With PET-OMAD-S+D3(BJ) (machine-learned potential), we obtain for La3ScO6 in R3 ((0001) plane strained biaxially by -0.8%) a volume of 16.8 Å³/atom.
With DFT-PBEsol, we obtain for MgZnGaAl3O8 in R3m ((0001) plane strained biaxially by -0.8%) a volume of 9.6 Å³/atom.
With HSE06@PBE, we obtain for CdSnO3 in Pnma (uniaxial strain ∥ [010]: +0.75%) a calculated band gap of 2.46 eV. In experiments on unstrained CdSnO3 (Pnma), the band gap is 3.0 eV (powder).
With DFT-r2SCAN, we obtain for hexagonal Ni2In in P63/mmc (at 6 GPa) a volume of 13.2 Å³/atom. Experiment gives Ni2In (P63/mmc) at ambient pressure a volume of 12.97 Å³/atom (diffraction).
Calculations on Zn2HfSnO6 in R3 (shear strain of +1.5% between the [0001] and [11-20] directions) with SevenNet-l3i5 (machine-learned potential) yield an energy relative to the unstrained cell of 0.547 meV/atom and a shear stress of 0.987 GPa.
With rVV10, we obtain for a nanosheet of PbSe (uniaxial strain εyy = +1%, y in-plane and ⊥ shortest lattice vector) a mean electron effective mass of 0.13 m_e.
With DFT-PBEsol, we obtain for Sn5C4Ge in R3m (at a pressure of 10 GPa) a change in volume of -8.791 %.
Calculations on ZnBi2TiO6 in Amm2 with WC yield a calculated band gap of 2.81 eV.